Simulation summary

- In₆GaSb₂As₅ [R3m]: PET-MAD-S 1.6 (machine-learned potential) bulk modulus B 52 GPa
- In7AlP2As6 [Pm], at 6 GPa: HSE03 calculated band-gap energy 1.05 eV
- MnI₃O₉ [P2₁]: PBE+U unit-cell edge length a 9.172 Å, lattice parameter b 5.425 Å, c lattice constant 9.322 Å, β (conventional cell) 117.6 °
- PdMg [R3̄m]: WC (remark: doubtful) average Fermi velocity 8.766 10⁵ m/s
- SnTi2MoS8 [P3m1], on the lattice of SnHf2MoS8: PBE+D3(BJ) mean nearest-neighbor separation 2.482 Å, average distance from the Ti site to its 6 nearest neighbors 2.452 Å
- ordered Sc₀.₅Al₀.₅N [P3m1]: DFT (PBEsol) calculated density 3.382 g/cm3, mean nearest-neighbor separation 1.952 Å, unit-cell edge length a 3.305 Å, c lattice constant 10.38 Å, average distance from the Sc site to its 4 nearest neighbors 2.051 Å
- δ-HfN: DFT-LDA average volume per atom 11.1 A^3/atom [measured: volume 11.53 Å³/atom (diffraction)]
- ordered Ge₁.₅Sn₁.₅N₄ [P6̄], ε_biax = +1.2% in the (0001) plane: DFT (PBE) calculated band-gap energy 0.39 eV